First-principles data

According to DFT-PBEsol, PbHgTe2 (lead mercury telluride) (C2/m, no. 12) (R-3m order) has a lattice constant a of 7.664 angstrom, a lattice parameter b of 13.17 angstrom, a c-axis length of 7.604 angstrom, a crystal density of 9.160 g/cc and a mean distance to the closest neighbouring atom of 3.066 angstrom.
According to DFT-r2SCAN, In3Al2BP6 (P3m1, no. 156) (at 1.5 GPa) has a lattice constant a of 3.900 angstrom, a c-axis length of 19.33 angstrom, a crystal density of 3.880 g/cc, a mean distance to the closest neighbouring atom of 2.317 angstrom, a shortest bond length from B to its first coordination sphere of 1.932 angstrom and a distance from B to its farthest first-shell neighbor of 1.932 angstrom.
According to DFT-r2SCAN, ZrS (zirconium sulfide) (P4/nmm, no. 129) has a lattice constant a of 3.599 angstrom, a c-axis length of 5.560 angstrom, a crystal density of 5.686 g/cc, a mean distance to the closest neighbouring atom of 2.622 angstrom, a shortest bond length from S to its first coordination sphere of 2.622 angstrom and a distance from S to its farthest first-shell neighbor of 2.870 angstrom. As measured, it has a = 3.55, c = 6.31 Å (diffraction).
At the DFT-PBEsol level, V4CrCo3 (P4/mmm) (+1% biaxial strain in the (001) plane) shows a lattice constant a of 2.895 angstrom, a c-axis length of 11.24 angstrom, a crystal density of 7.622 g/cc, a mean distance to the closest neighbouring atom of 2.475 angstrom, a shortest bond length from V to its first coordination sphere of 2.468 angstrom and a distance from V to its farthest first-shell neighbor of 2.895 angstrom.
According to DFT-r2SCAN, the Ba-Au-Al compound BaAu2Al2 (P4/nmm, no. 129) (at 0.5 GPa) has a lattice constant a of 4.609 angstrom, a c-axis length of 10.60 angstrom, a crystal density of 8.631 g/cc, a mean distance to the closest neighbouring atom of 2.817 angstrom and a minimum Au–neighbor distance d_min of 2.632 angstrom.
According to DFT-PBEsol, an ultrathin sheet of SnO2 (tin oxide) has a lattice constant a of 3.200 angstrom, a mean distance to the closest neighbouring atom of 2.104 angstrom and a distance between the outermost atomic planes of 2.015 angstrom.
At the DFT-r2SCAN level, the Ti-Rh-Au compound TiRh6Au2 (Immm, no. 71) shows a lattice constant a of 3.853 angstrom, a lattice parameter b of 8.271 angstrom, a c-axis length of 8.284 angstrom, a crystal density of 13.32 g/cc and a mean distance to the closest neighbouring atom of 2.675 angstrom.
At the DFT-r2SCAN level, WFe3Si2 (tungsten iron silicide) (P4/mmm, no. 123) shows a lattice constant a of 2.718 angstrom, a c-axis length of 8.989 angstrom, a crystal density of 10.19 g/cc, a mean distance to the closest neighbouring atom of 2.384 angstrom, a shortest bond length from W to its first coordination sphere of 2.629 angstrom and a distance from W to its farthest first-shell neighbor of 2.718 angstrom.
According to DFT-r2SCAN, YPd4Cu2Si (yttrium palladium copper silicide) (R-3m, no. 166) has a lattice constant a of 4.377 angstrom, a c-axis length of 22.01 angstrom, a crystal density of 9.133 g/cc, a mean distance to the closest neighbouring atom of 2.524 angstrom, a shortest bond length from Si to its first coordination sphere of 2.322 angstrom and a distance from Si to its farthest first-shell neighbor of 2.627 angstrom.
At the DFT-PBEsol level, C14 PuOs2 shows a lattice constant a of 5.284 angstrom, a c-axis length of 8.594 angstrom, a crystal density of 19.96 g/cc, a mean distance to the closest neighbouring atom of 2.752 angstrom, a shortest bond length from Os to its first coordination sphere of 2.576 angstrom and a distance from Os to its farthest first-shell neighbor of 2.709 angstrom. As measured, PuOs2 (P63/mmc) has a = 5.326, c = 8.665 Å (MgZn2 type) and a density of 19.2 g/cm³ (MgZn2 type, X-ray).
According to HSE06+D3, C18H12 (C2/c, no. 15) (at 0.5 GPa) has a lattice constant a of 22.37 angstrom, a lattice parameter b of 5.947 angstrom, a c-axis length of 8.301 angstrom, a crystal density of 1.381 g/cc, a mean distance to the closest neighbouring atom of 1.147 angstrom and a shortest bond length from C to its first coordination sphere of 1.079 angstrom. Experiment gives C18H12 (C2/c) b = 6.205 Å (synchrotron powder X-ray diffraction, on the paper's own axes).
At the DFT-r2SCAN level, GeSiC (I41md, no. 109) shows a lattice constant a of 3.397 angstrom, a c-axis length of 14.65 angstrom, a crystal density of 4.427 g/cc and a mean distance to the closest neighbouring atom of 1.985 angstrom.
According to DFT-HSE06, CdPb4Se5 (cadmium lead selenide) (I4/mmm, no. 139) (+1% biaxial strain in the (110) plane) has a lattice constant a of 4.351 angstrom, a c-axis length of 30.54 angstrom, a crystal density of 7.674 g/cc, a mean distance to the closest neighbouring atom of 2.878 angstrom, a shortest bond length from Se to its first coordination sphere of 2.755 angstrom and a distance from Se to its farthest first-shell neighbor of 3.380 angstrom.
According to DFT-r2SCAN, Ca3Ni8Ga (R3m) (at 5 GPa) has a lattice constant a of 4.869 angstrom, a c-axis length of 23.93 angstrom, a crystal density of 6.688 g/cc, a mean distance to the closest neighbouring atom of 2.530 angstrom and a mean distance between the gallium site and the 16 closest atoms of 2.853 angstrom.
According to DFT-PBEsol, half-Heusler ErNiBi (F-43m) has a lattice constant a of 6.387 angstrom, a crystal density of 11.09 g/cc and a mean distance to the closest neighbouring atom of 2.766 angstrom. In experiments on it, a = 6.386 Å (polycrystal, powder X-ray diffraction).
According to r2SCAN+D3(BJ), TaNbS4 (tantalum niobium sulfide) (Pm, no. 6) has a lattice constant a of 5.770 angstrom, a lattice parameter b of 3.323 angstrom, a c-axis length of 6.370 angstrom, a crystal density of 5.733 g/cc and a mean distance to the closest neighbouring atom of 2.458 angstrom.